DFT results

1. Sr10O4(AsO3)3(AsO4) (space group P1, #1): HSE06 volume 17.6 Å³ per atom
2. MnTe (space group P4/nmm): r2SCAN+rVV10 volume 28.8 Å³ per atom; vs experimental value: MnTe (P63/mmc): volume = 26.62 Å³/atom (diffraction)
3. Nb3WIr2Pt6 (space group Pmm2): r²SCAN volume 15.5 Å³ per atom
4. KY6Si7 (space group Cmcm, #63): r²SCAN volume 22.8 Å³ per atom
5. TaNbO5 (space group Pnma, #62): r²SCAN volume 13.9 Å³ per atom
6. MgSc8In22TcS48 (space group R3, #146): r²SCAN volume 21.9 Å³ per atom
7. YInS2 (space group R-3m): r2SCAN+rVV10 volume 25.3 Å³ per atom
8. FeNiAl2 (space group R-3m, #166): r²SCAN volume 11.8 Å³ per atom
9. YAl2 (space group Fd-3m): PBEsol volume 19.8 Å³ per atom
10. Pd3Si (space group Pnma, #62): PBEsol volume 14.2 Å³ per atom
11. In2SbSeS (space group P-3m1): r2SCAN+rVV10 volume 29.6 Å³ per atom
12. GaAlS3 (space group P31c, #159): r2SCAN+rVV10 volume 20.2 Å³ per atom